Computed values

[HSE06+BSE] orthorhombic perovskite bismuth indate (Pna2₁), (010) plane strained biaxially by +1%: refractive index at 589 nm including excitonic effects = 2.553
[hybrid DFT (HSE06)] inverse perovskite La₃InN: cell volume per atom = 27.1 Å^3/atom [experiment: volume 26.96 Å³/atom (diffraction)]
[DFT (PBEsol)] monoclinic SrMg₄S₂O₃ (Cm): static dielectric constant κ = 10.2
[AM05] rhombohedral zirconium nitride (Zr₃N₂) (R-3m), at p = 1.5 GPa (remark: doubtful: the average over energy may be far from the value at the Fermi level itself, and can even change the other way): density of electronic states g(E) within roughly 0.2 eV on either side of the Fermi level = 0.552 states/eV per atom
[hybrid DFT (HSE06)] 1T-germanium diiodide, (0001) plane strained biaxially by -0.75%: computed band-gap energy = 2.61 eV [experiment: unstrained GeI2 (P-3m1): band gap 2.59 eV (optical measurement)]
[OFR2] orthorhombic WNi₂ intermetallic (Immm), in the unit cell of WPt₂: computed band-gap energy = 0.00 eV
[DFT (PBEsol)] orthorhombic Rb₄I₃BrF₄ (Amm2), +0.5% axial strain in the [001] direction: minimum optical phonon frequency ω_min at the Γ point (imaginary modes negative) = 33.07 cm-1, direction-averaged optical dielectric constant = 3.048, directionally averaged long-wavelength refractive index = 1.746
[DFT (LDA)] tetragonal Li₂SrGeS₄ (I-42m): cell volume per atom = 19.8 Å^3/atom [experiment: volume 20.73 Å³/atom (293 K, diffraction)]